{"compound": "B2 FeAl", "method": "DFT (LDA)", "net magnetization [μ_B/atom]": 0.3}
{"compound": "L10 FePt", "method": "PBE+rVV10L", "net magnetization [μ_B/atom]": 1.6, "experimental value": "net moment 1.7 μB/atom"}